DFT results

ordered Sc0.5In0.5N (space group R-3m, #166), +1.6% (0001) biaxial strain | HSE03 | calculated minimum direct energy gap 3.278 eV
PbO, sheet, biaxially strained in plane by +1% | r²SCAN | calculated minimum direct energy gap 2.952 eV
Ba2LiScO4 (space group P4/mmm, #123), +0.5% (001) biaxial strain | HSE06 | calculated minimum direct energy gap 3.180 eV
Na2ZnHfO4 (space group C2/m, #12), +2.4% [010]/[100] shear strain | r²SCAN | calculated minimum direct energy gap 3.967 eV
Zn6S3SeTe2 (space group P3m1), -1.6% biaxial strain in the (0001) plane | HSE06@PBE | calculated minimum direct energy gap 1.135 eV
ordered Sc0.5Ga0.25Al0.25N (space group Pmm2, #25) | PBEsol | calculated minimum direct energy gap 1.784 eV
W2MoO9 (space group Cmmm, #65), uniaxial strain ∥ [010]: +2.4%, transverse dimensions constant | HSE06@PBE | calculated minimum direct energy gap 2.519 eV
Li2CaSrH6 (space group P4/mmm) | rSCAN | calculated minimum direct energy gap 2.078 eV
InScAl4N6 (space group P3m1, #156), with the lattice vectors of InGaAl4N6 | PBEsol | calculated minimum direct energy gap 1.647 eV
ordered Si0.5Ge0.5Se0.5S1.5 (space group P1, #1) | PBEsol | calculated minimum direct energy gap 2.098 eV
CuCl (space group P4/nmm, #129) | PBEsol | calculated minimum direct energy gap 0.993 eV [lab value: CuCl (F-43m): optical gap 3.2 eV (Z3 exciton absorption)]
HfGeO4 (space group Cmmm), on the lattice of TiGeO4 | vdW-DF-cx | calculated minimum direct energy gap 1.924 eV